Computed values

NbRuN<sub>2</sub> [P4/mmm], at 3 GPa by PET-MAD-S 1.6 (machine-learned potential) → V/N 10 A^3/atom
SnPbO<sub>2</sub>, 2D sheet, +3.2% biaxial strain in its plane by DFT (PBE) (remark: doubtful) → reciprocal of the direction-averaged inverse hole effective mass 3.731 m_e, E<sub>strained</sub> − E<sub>unstrained</sub> 13.38 meV/atom
Cu<sub>2</sub>Ag<sub>3</sub>Co [P4mm] by PET-OMat-S (machine-learned potential) → isotropic shear modulus μ (Hill approximation) 32.94 GPa, Hill-averaged Young's modulus 90.05 GPa, C11 164.3 GPa, C12 73.42 GPa, C13 103.7 GPa, C33 124.3 GPa
LaGaO3 [Imma], +1.5% uniaxial strain along [001] by DFT (PBE) → V/N 12 A^3/atom; vs experiment: unstrained LaGaO3 (Pnma): volume = 11.78 Å³/atom (diffraction)
MoCrN<sub>2</sub> [Cm], +1.2% biaxial strain in the (100) plane by DFT-LDA (remark: doubtful: the cells may differ in a second way, such as a distortion that only some of them made, so their differences needn't come from the stated change) → electronic density of states near the Fermi level (within about 0.4 eV) 0.545 states/eV per atom
inverse spinel magnesium gallium oxide [Imma] by SevenNet-0+D3(BJ) (machine-learned potential) → formation energy -2.3 eV/atom
RhRu [Cmmm], on the lattice of RuAg by DFT (PBE) → total magnetic moment per atom 0.4 Bohr magnetons per atom
PbHgS2 [R-3m] by r2SCAN+rVV10 → computed band gap 0.3 eV